Crystal; Space group; Case; Method; V/N [Å3/atom]; lab value
ScVGaAs; Pmn2_1; under 16 GPa pressure; DFT-PBEsol; 14.5; -
Li4AuInPb2; R-3m; -; DFT-PBE; 19.5; -
ordered Mg0.2Zn0.8O; R3m; (0001) in-plane biaxial strain of +3%; MACE-MPA-0+D3(BJ) (machine-learned potential); 12.6; -
Fe3CoNi; Fmm2; -; PET-OMat-S (machine-learned potential); 11.4; -
ScBa2TaO6; Pmm2; -; LAK; 14.5; -
WTiO4; Cmmm; (010) in-plane biaxial strain of -1%; revPBE; 11.0; -
HfZrO4; I-4m2; -; DFT-PBEsol; 14.0; -
cubic SrTiO3; -; -; DFT (LDA); 11.5; volume = 11.91 Å³/atom (diffraction)